Simulation summary

Ba3MgNb2O9 (P-3m1) by DFT (PBEsol) => computed widest gap near the Fermi level 2.841 eV, computed gap between filled and empty levels 2.841 eV
SiC (I-4m2), with +0.5% equibiaxial strain applied parallel to (001) by DFT (PBE) => computed widest gap near the Fermi level 1.314 eV, computed gap between filled and empty levels 1.314 eV; vs lab value: unstrained SiC (phase not stated): band gap = 2.86 eV (single crystal, 300 K, optical absorption)
CdMgZn2Se2Te2 (Cmm2), neutral Mg_{Zn}, 32-atom supercell by HSE06@PBE => computed widest gap near the Fermi level 1.787 eV, computed gap between filled and empty levels 1.787 eV
Bi3SbSe6, 2D sheet by DFT-LDA => computed widest gap near the Fermi level 0.631 eV, computed gap between filled and empty levels 0.631 eV
MgBi2TiS6 (R3), Cd_{Bi} (site 2 of 2), 1 out of 6 by DFT (PBEsol) => computed widest gap near the Fermi level 0.792 eV, computed gap between filled and empty levels 0.000 eV
GeSi2O6 (C2) by HSE06@PBE => computed widest gap near the Fermi level 6.819 eV, computed gap between filled and empty levels 6.819 eV
InGa2Al3N6 (P3m1), neutral Ga_{Al} (site 1 of 3), 36-atom supercell by HSE06@PBE => computed widest gap near the Fermi level 2.366 eV, computed gap between filled and empty levels 2.366 eV
Pb4S2SeTe (P-1), neutral V_{Te}, 32-atom supercell by HSE06@PBE => computed widest gap near the Fermi level 0.452 eV, computed gap between filled and empty levels 0.452 eV
LuAlO3 (Cm), neutral V_{Lu} (7-fold site), 30-atom supercell by DFT (PBE) => computed widest gap near the Fermi level 4.159 eV, computed gap between filled and empty levels 0.000 eV
Ca3AsCl3 (Pm-3m), Se substituting for Cl, 1 in 12 by DFT (r2SCAN) => computed widest gap near the Fermi level 2.288 eV, computed gap between filled and empty levels 0.000 eV
MnS (R-3m), neutral O_{i}, 28-atom supercell by DFT (PBEsol) (remark: doubtful: the moment doesn't fit the electron count, so bands are partly filled on this k-mesh) => computed widest gap near the Fermi level 0.282 eV, computed gap between filled and empty levels 0.000 eV
CsSbP2O8 (P-3) by PBE0@PBE => computed widest gap near the Fermi level 6.107 eV, computed gap between filled and empty levels 6.107 eV
GaAl5N6 (Cm) by PBE+D3(BJ) => computed widest gap near the Fermi level 3.883 eV, computed gap between filled and empty levels 3.883 eV
In5AlP6 (Pm) by HSE06@PBE => computed widest gap near the Fermi level 1.431 eV, computed gap between filled and empty levels 1.431 eV
InAlPAs (R3m) by HSEsol => computed widest gap near the Fermi level 1.417 eV, computed gap between filled and empty levels 1.417 eV
TeSe5 (P1) by PBEsol+D3(BJ) => computed widest gap near the Fermi level 0.616 eV, computed gap between filled and empty levels 0.616 eV
tetragonal scheelite BiVO4 (I41/a), Ge_{Bi}, 1 out of 4 by DFT (r2SCAN) => computed widest gap near the Fermi level 0.859 eV, computed gap between filled and empty levels 0.859 eV
C (I41/amd), P_{C}, -1% (001) epitaxial strain, dopant fraction 1/32 by DFT (r2SCAN) => computed widest gap near the Fermi level 3.437 eV, computed gap between filled and empty levels 0.000 eV; vs lab value: undoped C (phase not stated): band gap = 5.4 eV
SnGeO4 (Pnc2) by DFT (PBEsol) => computed widest gap near the Fermi level 1.315 eV, computed gap between filled and empty levels 1.315 eV
WMo3Te8 (P-6m2), Se substituting for Te (site 2 of 4), 1 in 24 by hybrid DFT (HSE06) => computed widest gap near the Fermi level 1.091 eV, computed gap between filled and empty levels 1.091 eV
tetragonal BaTiO3 (P4mm), neutral Ba vacancy, 40-atom cell by WC (remark: doubtful: the moment doesn't fit the electron count, so bands are partly filled on this k-mesh) => computed widest gap near the Fermi level 1.812 eV, computed gap between filled and empty levels 0.000 eV; vs lab value: undoped BaTiO3 (tetragonal, P4mm): band gap = 3.2 eV
GaAl3N4 (P-43m), neutral V_{Ga}, 32-atom supercell by hybrid DFT (HSE06) => computed widest gap near the Fermi level 2.383 eV, computed gap between filled and empty levels 1.244 eV, net spin moment of the cell 3 μB, largest spin moment on one atom 0.471 μB; vs lab value: GaAl3N4 (alloy, P63mc): band gap = 5.2 eV (film, doped, 295 K, photoluminescence)
rutile TiO2 (P42/mnm) by LDA+U => computed widest gap near the Fermi level 2.050 eV, computed gap between filled and empty levels 2.050 eV; vs lab value: band gap = 3.0 eV (rutile, bulk)
WMoSe2Te2 (P-6m2) by rev-vdW-DF2 => computed widest gap near the Fermi level 0.757 eV, computed gap between filled and empty levels 0.757 eV
WSSe (P-3m1), +1.5% biaxial strain in the (0001) plane, indexed on the ordered cell by TPSS => computed widest gap near the Fermi level 0.707 eV, computed gap between filled and empty levels 0.707 eV; vs lab value: WSSe (P3m1): optical gap = 1.89 eV (film, 1 layer, 4 K, reflectance contrast and photoluminescence)
SnSiO4 (Cmmm), +1% biaxial strain in the (001) plane, {001} in the parent tetragonal cell by HSE06@PBE => computed widest gap near the Fermi level 3.923 eV, computed gap between filled and empty levels 3.923 eV
MgZn5S3Se3 (P3m1), neutral Zn vacancy (site 4 of 5), 36-atom cell by r2SCAN+D3(BJ) (remark: doubtful: the moment doesn't fit the electron count, so bands are partly filled on this k-mesh) => computed widest gap near the Fermi level 1.923 eV, computed gap between filled and empty levels 0.000 eV
InGaO3 (P1), Al_{Ga} (4-fold site), 1 out of 6 by DFT (PBE) => computed widest gap near the Fermi level 1.170 eV, computed gap between filled and empty levels 1.170 eV; vs lab value: undoped InGaO3 (β-Ga2O3 type, C2/m): band gap = 3.3 eV (approximate)
CdZnS2 (P3m1), Se_{S} (next to 1 Cd and 3 Zn), 1 out of 18 by HSE06@PBE => computed widest gap near the Fermi level 2.432 eV, computed gap between filled and empty levels 2.432 eV
SnSi4C5 (P3m1), neutral V_{Si} (site 2 of 4), 40-atom supercell by revPBE+D3(BJ) => computed widest gap near the Fermi level 0.449 eV, computed gap between filled and empty levels 0.049 eV
LiPSe2 (Cc), As_{Se} (2-fold site), ε_biaxial = +2.4%, strain plane (100) in the ordered-cell basis, doping level 1/16 by HSE03 => computed widest gap near the Fermi level 0.561 eV, computed gap between filled and empty levels 0.417 eV, net spin moment of the cell 0.999 μB, largest spin moment on one atom 0.228 μB
Ba2LaTaO6 (R-3), W_{Ta}, 1 out of 4 by hybrid DFT (HSE06) => computed widest gap near the Fermi level 3.338 eV, computed gap between filled and empty levels 0.747 eV, largest spin moment on one atom 0.366 μB